| crystal | space group | case | theory | remark | result | experiment |
|---|---|---|---|---|---|---|
| Cu2HgSiSeTe3 | Cm, #8 | +2% biaxial strain in the (100) plane | MACE-MPA-0 (machine-learned potential) | - | energy relative to the unstrained cell 6.109 meV/atom; mean in-plane stress, positive in tension 1.721 GPa | - |
| TiCo4Cu | F-43m, #216 | on the lattice of TiCo4Pt | DFT (r2SCAN) | doubtful | mean distance to the nearest neighbour 2.489 Å; mean distance from the Cu site to its 16 nearest neighbours 2.794 Å | - |
| Fe7SnAl4 | P-3m1 | - | OFR2 | - | net magnetic moment 1.1 μB/atom | - |
| ordered ZnS0.25Se0.75 | Pm, #6 | - | PET-MAD-S 1.6 (machine-learned potential) | - | energy relative to the Pmn21 order 2.960 meV/atom | - |
| YbFe2Ge2 | I4/mmm, #139 | spins alternating (001) planes | BLYP | 4f moments left out | net magnetic moment 0.0 μB/atom | - |
| La3RuSn | Pm-3m | at 4 GPa | hybrid DFT (HSE06) | - | density of states within about 0.2 eV of the Fermi level 0.372 states/eV per atom | - |
| In2SnS | I-42d, #122 | - | DFT-LDA | doubtful: it includes the strain energy of another functional's geometry | formation energy -0.2 eV/atom | - |
| Zr2Si | I4/mcm, #140 | +0.75% uniaxial strain along [001] | MACE-MPA-0 (machine-learned potential) | - | energy relative to the unstrained cell 0.531 meV/atom; uniaxial stress, positive in tension 1.165 GPa | - |
| C5H6N2O5 | P-1, #2 | - | r2SCAN0 | - | calculated band gap 4.7 eV | - |
| Ir5GaAl4 | P4/mmm | +4.5% shear strain between [110] and [001] | DFT-LDA | - | density of states within about 0.2 eV of the Fermi level 0.309 states/eV per atom | - |
| LuHgSn2 | P4/nmm, #129 | - | DFT (r2SCAN) | - | volume 24 Å³/atom | - |
| pyrite-type PbO2 | - | - | TM | - | formation energy -1.0 eV/atom | PbO2 (tetragonal, P42/mnm): formation enthalpy -277.4 kJ/mol (298 K) |
| C14H10N4O4 | P-1, #2 | at 1 GPa | HSE06+D3 | - | volume 10 Å³/atom | C14H10N4O4 (P-1) at ambient pressure: volume 10.53 Å³/atom (298 K, diffraction) |
| BaSc4Ga5 | P4/mmm, #123 | - | WC+SOC | doubtful | density of states within about 0.2 eV of the Fermi level 0.566 states/eV per atom | - |
| AgPbOBr | P4/nmm, #129 | at 2 GPa | DD-RSH-CAM | - | calculated smallest direct gap 2.066 eV | - |
| Ni2Se | Cmcm, #63 | +2% uniaxial strain along [001], other dimensions held | hybrid DFT (HSE06) | - | calculated band gap 0.0 eV | - |
| β-PbO | Pbcm, #57 | +3.6% biaxial strain in the (100) plane | revTPSS | doubtful | hole mass (harmonic mean over directions) 2.045 m_e | - |
| Ba5AuZn4 | P4/mmm | -0.75% uniaxial strain along [100] | DFT (r2SCAN) | - | calculated band gap 0.0 eV | - |
| GeSb2Te4 | R-3m | +4.5% biaxial strain in the (0001) plane | DFT (PBEsol) | doubtful | energy relative to the unstrained cell 14.91 meV/atom | - |
| VCrFe4Pt18 | I4/mmm, #139 | -1.6% biaxial strain in the (001) plane | DFT (r2SCAN) | not the ground state | density of states within about 0.4 eV of the Fermi level 0.788 states/eV per atom; spin polarisation near the Fermi level -2.25 %; largest spin moment on one atom 3.597 μB; energy relative to the unstrained cell 8.037 meV/atom; mean in-plane stress, positive in tension -5.744 GPa | - |
| ordered Si2Se2.5S0.5 | C2/m, #12 | - | DFT (PBEsol) | - | density 4.509 g/cm³; mean distance to the nearest neighbour 2.461 Å; lattice constant a 15.62 Å; lattice constant b 3.510 Å; lattice constant c 7.411 Å; β of the conventional cell 102.3 ° | - |
| AgPd5AlGa | I4mm | - | PET-OMat-S (machine-learned potential) | - | elastic constant C44 68.43 GPa; Poisson's ratio (Hill average) 0.354; longitudinal speed of sound in a polycrystal 4.440 km/s; transverse speed of sound in a polycrystal 2.108 km/s; elastic Debye temperature 284.7 K | - |
| C10H8BrN3O2 | P21/m, #11 | -1% biaxial strain in the (001) plane | HSE06+D3(BJ) | - | calculated smallest direct gap 3.308 eV | - |
| TaW3 | Immm | +3% biaxial strain in the (100) plane | DFT (r2SCAN) | - | lattice constant a 3.131 Å; lattice constant b 4.655 Å; lattice constant c 9.338 Å; density 17.88 g/cm³; mean distance to the nearest neighbour 2.786 Å; shortest distance from W to its first shell of neighbours 2.780 Å | - |
| Sb7AlN4P4 | P3m1, #156 | - | DFT (r2SCAN) | - | volume 25 Å³/atom | - |
| LaMnTiSn2 | I-4m2 | - | DFT (r2SCAN) | doubtful | longitudinal speed of sound in a polycrystal 4.140 km/s; transverse speed of sound in a polycrystal 2.186 km/s; elastic Debye temperature 251.2 K | - |
| LaInTeSe | R3m, #160 | - | DFT (PBEsol) | - | mean electron effective mass 0.69 m_e | - |
| Ba2Ca4TiO8 | I4/mmm | - | DFT (PBEsol) | - | mean electron effective mass 0.98 m_e | - |
| SiTe | Cmc21, #36 | +0.75% uniaxial strain along [001] | r2SCAN+rVV10 | - | lattice constant a 3.842 Å; lattice constant c 4.096 Å; density 4.472 g/cm³; mean distance to the nearest neighbour 2.458 Å; shortest distance from Te to its first shell of neighbours 2.540 Å; longest distance from Te to its first shell of neighbours 2.540 Å | - |
| TiNb5Ga2C2 | Amm2, #38 | - | DFT (r2SCAN) | - | volume 15 Å³/atom | - |
| Ta4N5 | I4/m, #87 | - | WC | - | density of states within about 0.2 eV of the Fermi level 0.178 states/eV per atom | - |
| rocksalt YN | - | - | hybrid DFT (HSE06) | - | calculated band gap 1.1 eV | band gap 1.5 eV |